First-principles data

Within DFT-LDA, BaNiSe2O8 (R-3) is found to have a max. atomic spin moment ms of 1.546 Bohr magnetons.
Within r2SCAN+rVV10, rhombohedral BiFeO3 (R3c) (+3.6% shear strain between [0001] and [11-20]) is found to have a max. atomic spin moment ms of 3.869 Bohr magnetons, a ΔE vs. the undeformed cell of 2.010 meV/atom and a stress in shear of 1.458 GPa. As measured, unstrained BiFeO3 (R3c) has an ordered moment of 3.75 μB (for Fe).
Within CAM-B3LYP, K4Co7O16 (P21) is found to have a max. atomic spin moment ms of 2.930 Bohr magnetons.
ilmenite nickel titanium oxide was studied in GGA-PBEsol, where its max. atomic spin moment ms equals 1.453 Bohr magnetons. In experiments on it, the ordered moment is 2.2 μB (trigonal, for Ni, 4.2 K).
Within r2SCAN meta-GGA, RbCoO6Cl (P312) is found to have a max. atomic spin moment ms of 0.585 Bohr magnetons.
BaInVF6 (P3m1) (parallel spin alignment) was studied in GGA-PBEsol, where its max. atomic spin moment ms equals 1.473 Bohr magnetons.
Within r2SCAN meta-GGA, Rb3RhO4 (I4/mmm) (under uniaxial strain of -2% in the [100] direction) is found to have a max. atomic spin moment ms of 0.932 Bohr magnetons, a ΔE vs. the undeformed cell of 1.801 meV/atom and a uniaxial stress (tension positive) of -1.393 GPa.
Within HSE06 hybrid DFT, vanadium ditelluride (VTe2) (P63mc) is found to have a max. atomic spin moment ms of 1.815 Bohr magnetons.
YUO4 (P4/mmm) (+2.4% (001) biaxial strain, out-of-plane dimension fixed) was studied in HSE06 hybrid DFT, where its max. atomic spin moment ms equals 1.015 Bohr magnetons.
Within r2SCAN meta-GGA, TiMnFe2Ir2Al2 (Fmm2) is found to have a max. atomic spin moment ms of 3.257 Bohr magnetons.
Within LC-ωPBE, Ba3NiNb2O9 (P-3m1) is found to have a max. atomic spin moment ms of 1.745 Bohr magnetons. Experiment gives it an ordered moment of 1.81 μB (for Ni, 2 K, neutron powder diffraction).
CrPt2In (P4/mmm) ((001) plane strained biaxially by +2.4%) was studied in DFT-LDA, where its max. atomic spin moment ms equals 3.412 Bohr magnetons.
Within HSE06 hybrid DFT, CsFeI3 (P63/mmc) (ferromagnetic) is found to have a max. atomic spin moment ms of 3.696 Bohr magnetons.
Within N12, MoPO5 (C2/c) (pressurized to 6 GPa) is found to have a max. atomic spin moment ms of 0.817 Bohr magnetons.
Within DFT-LDA, Li2PbMnCl6 (P-1) (two-up, one-down spin sequence) is found to have a max. atomic spin moment ms of 4.329 Bohr magnetons and an E − E(FM start) of -5.984 meV per Mn atom.
Cr4PdAlS8 (F-43m) (↑↑↓↓ spin order) was studied in DFT-LDA, where its max. atomic spin moment ms equals 2.317 Bohr magnetons and its energy relative to the ferromagnetically initialized state equals 35.83 meV per Cr atom.
Within HSE06 hybrid DFT, Ba3FeNb2O9 (P-3m1) is found to have a max. atomic spin moment ms of 3.630 Bohr magnetons.
Within HSE06 hybrid DFT, CuGeF4 (C2/c) (pressurized to 9 GPa) is found to have a max. atomic spin moment ms of 0.823 Bohr magnetons.
Within r2SCAN+D3(BJ), C6H16CoN10O8 (P-1) ((001) plane strained biaxially by +3.6%) is found to have a max. atomic spin moment ms of 2.677 Bohr magnetons.
BaCaMnO4 (I4mm) (with the lattice vectors of BaSrMnO4) was studied in HSE06 hybrid DFT, where its max. atomic spin moment ms equals 2.721 Bohr magnetons.
Within PBEsol+U+SOC, GdNaS2 (R-3m) is found to have a max. atomic spin moment ms of 6.827 Bohr magnetons and a highest atom-resolved orbital moment mL in absolute value of 0.007 Bohr magnetons.
Within optB88-vdW+SOC, LiFeI4 (P2/m) (↑↓↑↓ spin stacking of (010) planes) is found to have a max. atomic spin moment ms of 3.370 Bohr magnetons and a highest atom-resolved orbital moment mL in absolute value of 0.211 Bohr magnetons.
V8O15 (P-1) (+2.25% uniaxial strain along [010], other dimensions held) was studied in HSE06 hybrid DFT, where its max. atomic spin moment ms equals 1.419 Bohr magnetons.
Within DD-RSH-CAM, alpha-oxygen (O) (relaxed from C2/m) is found to have a max. atomic spin moment ms of 0.720 Bohr magnetons.
Within HSE06+D3(BJ), VPtSe3Te (Cm) (+3% biaxial strain in the (100) plane, other dimensions held) is found to have a max. atomic spin moment ms of 1.422 Bohr magnetons.
HfZrMoSe6 (P312) was studied in HSE06 hybrid DFT, where its max. atomic spin moment ms equals 2.017 Bohr magnetons.
Within GGA-PBEsol, nickel niobate (NiNb2O6) (P42/mnm) is found to have a max. atomic spin moment ms of 1.510 Bohr magnetons and an energy difference ΔE with respect to the Cmmm ordered configuration of -33.00 meV/atom.
Within HISS, Mn2CoS2O4 (Cm) (under uniaxial strain of +1.6% in the [010] direction) is found to have a max. atomic spin moment ms of 3.001 Bohr magnetons.
TiHf2VO8 (C222) (-2% biaxial strain in the (100) plane) was studied in HSE06 hybrid DFT, where its max. atomic spin moment ms equals 0.870 Bohr magnetons.
Within DFT-LDA, Li5RuO4 (C2/m) is found to have a max. atomic spin moment ms of 2.044 Bohr magnetons.
MnS6F2 (C2/m) (↑↓↑↓ spin stacking of (001) planes) was studied in BEEF-vdW, where its max. atomic spin moment ms equals 4.493 Bohr magnetons.
UAsSe (I4/mmm) was studied in N12-SX, where its max. atomic spin moment ms equals 2.084 Bohr magnetons. In the lab, UAsSe (ZrSiS type, P4/nmm) shows an ordered moment of 1.5 μB (for U).